{"compound": "white tin (Sn)", "system": "+4.5% biaxial strain in the (001) plane", "method": "SevenNet-0 (machine-learned potential)", "remark": "without LO-TO splitting", "highest phonon wavenumber at q = 0 (without LO–TO splitting) [cm-1]": 60, "experimental value": "unstrained Sn (beta-Sn, body-centred tetragonal, I41/amd): highest zone-centre phonon = 125.1 cm⁻¹ (300 K, Raman scattering)"}
{"compound": "TaMoN", "space_group": "P4/nmm", "method": "PET-OMAD-S (machine-learned potential)", "remark": "without LO-TO splitting", "highest phonon wavenumber at q = 0 (without LO–TO splitting) [cm-1]": 616}
{"compound": "Sc2BSi2", "space_group": "I4/mmm", "method": "PBEsol", "remark": "without LO-TO splitting", "highest phonon wavenumber at q = 0 (without LO–TO splitting) [cm-1]": 900}
{"compound": "Pt2Si3", "space_group": "P-3m1", "method": "PBE", "remark": "without LO-TO splitting", "highest phonon wavenumber at q = 0 (without LO–TO splitting) [cm-1]": 315}